DFT results

crystal  symmetry  system  experimental value  functional  remark  volume [Å³ per atom]
rhombohedral In2Ga2SeTe3  R3m  -1.2% equibiaxial strain in (0001)  -  SevenNet-l3i5 (machine-learned potential)  -  27.3
triclinic C12H10Cl2ZnN2O4  P-1  uniaxial strain ∥ [100]: +3%  -  r2SCAN+D3(BJ)  -  10.5
hexagonal K2UF6 (potassium hexafluorouranate(IV))  P-62m  -  volume = 15.49 Å³/atom (diffraction)  PBEsol  -  15.2
orthorhombic LaZn2GeC  Cmcm  -  -  PET-MAD-S 1.6 (machine-learned potential)  -  17.3
tetragonal Mn7CuO8  P4/mmm  -  -  MACE-MPA-0 (machine-learned potential)  not the ground state  11.4
LiCoN  Pmn21  -  -  PBEsol  -  9.3
rhombohedral Al7N5P2  R3m  -  -  PBEsol  -  12.7
cubic MnRhCoGe  F-43m  -  -  r2SCAN-L  -  12.9
cubic PdTe (palladium monotelluride)  Fm-3m  +1% equibiaxial strain in (001)  unstrained PdTe (P63/mmc): volume = 21.17 Å³/atom (diffraction)  optB88-vdW  -  23.1
trigonal In3Ga3N2As4  P3m1  -  -  BLYP  -  23.5
Lu2Co3NiSi4  C222  -  -  PET-OMat-S (machine-learned potential)  -  14.3
β-oxygen  R-3m  -  -  LDA  -  15.5
rhombohedral SrGeF6 (strontium hexafluorogermanate)  R-3m  -  -  HSE06  -  12.7
TiGeO4  I-4m2  -  -  OFR2  -  11.1
rhombohedral K5LiSbAs  R3m  -  -  PBEsol  -  34.4
rhombohedral Ge6SnSSe6  R3m  -  -  r2SCAN  -  24.1
triclinic Gd2Co2B3C  P1  at 3 GPa  -  HSE06  -  13.3
AlGaV2O8  Cm  -  -  r2SCAN  -  11.0
Mn2FeRh2CoAl2  P-4m2  -  -  PET-OMat-S (machine-learned potential)  -  12.6
orthorhombic Hf3Pt4Ge4  Immm  -  -  PBEsol  -  16.7
cubic Ca2FeMoO6  Fm-3m  -  Ca2FeMoO6 (P21/c): volume = 11.52 Å³/atom (diffraction)  mBEEF  -  11.9
hexagonal Hf3Zr3GeSi2  P-62m  +1.5% equibiaxial strain in (11-20)  -  PBEsol  -  19.4
orthorhombic NbW2Ge2Si4  Fmm2  -  -  r2SCAN  -  14.3
tetragonal GdAuOSe  P4/nmm  -  -  PBEsol  -  17.9